{"compound": "NaMnCdGe2 (sodium manganese cadmium germanide)", "space_group": "#11", "method": "DFT (r2SCAN)", "maximum atomic magnetic moment μ_max [μB]": 3.81, "spontaneous magnetization [T]": 0.00, "magnitude of the spin polarisation of the Fermi-level density of states [%]": 0.0, "energy by which FM order is favored over the best competing order [meV per magnetic atom]": -116}
{"compound": "lanthanum hexaboride", "space_group": "#221", "system": "wavelength: 1550, thickness: 10", "method": "DFT (r2SCAN)", "minimum plasma frequency over polarization directions [eV]": 5.54, "optical transmission window width above the lowest-energy plasmon [eV]": 0.22, "spectral reflectance at 1550 nm [%]": 96, "plasmonic figure of merit −ε′/ε″ at 1550 nm": 6.49, "CIELAB lightness": 54, "CIELAB red–green component": -15}
{"compound": "MgAl2Se4 (magnesium aluminum selenide)", "space_group": "#166", "method": "G0W0 with spin-orbit coupling", "theoretical electronic band gap [eV]": 2.75}
{"compound": "KNaLi2(CO3)2", "space_group": "#147", "method": "r2SCAN+rVV10", "ΔH_f [eV per atom]": -1.96}
{"compound": "PaBO4", "space_group": "#141", "method": "an independent-particle absorption spectrum (r2SCAN, shifted to HSE06's gap)", "abs. coeff. (589 nm) [per μm]": 0.00, "birefringence Δn at 589 nm": 0.063, "theoretical optical absorption edge minus bandgap [eV]": 0.16}
{"compound": "CuAuI2 (copper gold iodide)", "space_group": "#49", "method": "hybrid DFT (HSE06)", "theoretical electronic band gap [eV]": 1.87}
{"compound": "SrBr2", "space_group": "Pnma", "method": "r2SCAN+rVV10", "average volume per atom [A^3/atom]": 29.9, "measured": "SrBr2 (P4/n): volume = 32.08 Å³/atom (diffraction)"}
{"compound": "Ti5AlSb2 (titanium aluminum antimonide)", "space_group": "#140", "method": "DFT (r2SCAN)", "average volume per atom [A^3/atom]": 17.8}
{"compound": "barium fluorohydride", "space_group": "#129", "method": "r2SCAN+rVV10", "ΔH_f [eV per atom]": -2.39}
{"compound": "Cs2LiLuBr6", "space_group": "P-3m1", "method": "DFT (PBEsol)", "ΔH_f [eV per atom]": -1.82}
{"compound": "half-Heusler LiMgSb", "space_group": "#216", "method": "DFT (r2SCAN)", "maximum eigenvalue of the hole effective-mass tensor [mₑ]": 0.48, "energy separation to the next band at the valence band maximum [eV]": 0.00, "minimum CB to CB+1 separation ΔE_min around the CBM [eV]": 0.91, "minimum splitting between the top two valence bands near the VBM [eV]": 0.00}
{"compound": "Cs2BiReO6 (cesium bismuth rhenium oxide)", "space_group": "#160", "method": "DFT (r2SCAN)", "ε(0)": 49.4}